Calculated properties

1. MnNBr (P-6m2): HSE (remark: not the ground state) maximum spin magnetic moment on a single atom 4.511 Bohr magnetons
2. CrInSrF6 (P-31c): r²SCAN maximum spin magnetic moment on a single atom 2.870 Bohr magnetons
3. MnCrSc (Amm2): GGA-PBE maximum spin magnetic moment on a single atom 0.010 Bohr magnetons
4. LaAs2FeO6 (R3), constrained to the LaSb2FeO6 lattice: GGA-PBE maximum spin magnetic moment on a single atom 3.901 Bohr magnetons
5. Cr2VBaO7 (Pmmn): PBE+U maximum spin magnetic moment on a single atom 2.100 Bohr magnetons
6. rutile vanadium dioxide: GGA-PBEsol (remark: doubtful) maximum spin magnetic moment on a single atom 0.802 Bohr magnetons
7. FeAg2MgF7 (Ima2): r²SCAN maximum spin magnetic moment on a single atom 4.280 Bohr magnetons
8. MnTaSb (Pnma): GGA-PBE maximum spin magnetic moment on a single atom 0.000 Bohr magnetons
9. WNiCa2O6 (Fm-3m): WC+U maximum spin magnetic moment on a single atom 1.741 Bohr magnetons; vs measured: WNiCa2O6 (P21/c): ordered moment 1.94 μB (for Ni, at 10 K, by neutron diffraction, on a powder)
10. RbNiCl3 (P63/mmc): GGA-PBEsol maximum spin magnetic moment on a single atom 1.411 Bohr magnetons; vs measured: ordered moment 1.3 μB (for Ni, at a low temperature, by neutron scattering)
11. CaMnO3 (Pnma): DFT-LDA (remark: not the ground state) maximum spin magnetic moment on a single atom 2.540 Bohr magnetons, E − E(P63/mmc) -108.3 meV atom⁻¹; vs measured: ordered moment 2.7 μB (perovskite, for Mn, 97% of Mn as Mn4+)
12. Mn3YSi2 (P6/mmm): GGA-PBE maximum spin magnetic moment on a single atom 1.930 Bohr magnetons
13. ReSnS2Se2 (Cm): HSEsol maximum spin magnetic moment on a single atom 1.052 Bohr magnetons
14. MnRb2Ge2O6 (C2221): r²SCAN maximum spin magnetic moment on a single atom 4.470 Bohr magnetons
15. ordered MnS0.5Se0.5 (P4mm): HSE maximum spin magnetic moment on a single atom 4.043 Bohr magnetons
16. MnCd5S5Se (P3m1), at 0.5 GPa: GGA-PBE maximum spin magnetic moment on a single atom 4.213 Bohr magnetons
17. VHfO4 (P-4m2): GGA-PBE maximum spin magnetic moment on a single atom 1.038 Bohr magnetons
18. CoZnKF6 (C2/m): r²SCAN maximum spin magnetic moment on a single atom 3.210 Bohr magnetons
19. Na6MnCl8 (Fm-3m): r²SCAN maximum spin magnetic moment on a single atom 4.532 Bohr magnetons
20. Mn3IrAl3Sn (P-6m2), -1.6% biaxial strain in the (0001) plane: DFT-LDA maximum spin magnetic moment on a single atom 1.717 Bohr magnetons
21. InTiF4 (P-43m): LDA+U maximum spin magnetic moment on a single atom 0.761 Bohr magnetons
22. CrPSe4, sheet, under an in-plane biaxial strain of -2.4%: GGA-PBEsol maximum spin magnetic moment on a single atom 2.638 Bohr magnetons, E_strain 9.642 meV atom⁻¹, mean normal membrane stress (tension positive) -1.835 N/m
23. CoZnRbF6 (Imma): PBE+U maximum spin magnetic moment on a single atom 3.250 Bohr magnetons
24. MnTiCa2O6 (P4/mmm): GGA-PBEsol (remark: not the ground state) maximum spin magnetic moment on a single atom 2.251 Bohr magnetons